{"compound": "HfZrTiRuN₄", "space_group": "P2/m, No. 10", "system": "(001) in-plane biaxial strain of +3%", "method": "PET-OMAD-S (machine-learned potential)", "volume [Å³/atom]": 11}
{"compound": "CuPd5Cd2", "space_group": "I4/mmm", "method": "LDA", "calculated band gap [eV]": 0.0}
{"compound": "Ga₃Al₄P₆As", "space_group": "R3m, No. 160", "system": "(0001) in-plane biaxial strain of +1.2%", "method": "PBEsol", "calculated band gap [eV]": 1.1}
{"compound": "RbKAuAs (rubidium potassium gold arsenide)", "space_group": "P2₁/m, No. 11", "method": "r2SCAN", "volume [Å³/atom]": 31}
{"compound": "BeCd₃S₄ (beryllium cadmium sulfide)", "space_group": "P4̄3m, No. 215", "method": "TPSS", "volume [Å³/atom]": 23}
{"compound": "hexagonal chromium disilicide", "system": "+1.5% biaxial strain in (0001), no Poisson relaxation", "method": "WC", "calculated band gap [eV]": 0.3, "lab value": "unstrained CrSi2 (hexagonal C40, P6222): band gap 0.4 eV (quoted from earlier experiments)"}
{"compound": "HfZr₃S₆Se₂", "space_group": "R3̄m, No. 166", "method": "HSE06", "calculated smallest direct gap [eV]": 0.948, "hole mass (harmonic mean over directions) [m_e]": 0.481}
{"compound": "Na2ScFeO4", "space_group": "P2/m", "method": "r2SCAN", "density [g/cm³]": 3.944, "mean distance to the nearest neighbour [Å]": 2.155, "lattice constant a [Å]": 5.336, "lattice constant b [Å]": 3.097, "lattice constant c [Å]": 5.660, "β of the conventional cell [°]": 108.4}
{"compound": "Ba₂La₂Cu₂Se₃S₃", "space_group": "Pm, No. 6", "system": "(001) in-plane biaxial strain of +1.5%", "method": "PBEsol", "volume [Å³/atom]": 27}
{"compound": "Ag3Cd2BiO6", "space_group": "C2/m", "method": "MACE-MPA-0 (machine-learned potential)", "volume [Å³/atom]": 17}
{"compound": "Cu₂ZnHfS₄ (copper zinc hafnium sulfide)", "space_group": "I4̄, No. 82", "method": "HSE06", "calculated smallest direct gap [eV]": 2.812}
{"compound": "IrPtGe₂Si₂", "space_group": "R3̄m, No. 166", "system": "(0001) in-plane biaxial strain of -1.2%", "method": "PBEsol", "density of states within about 0.2 eV of the Fermi level [states/eV per atom]": 0.215, "mean in-plane stress, positive in tension [GPa]": -2.632}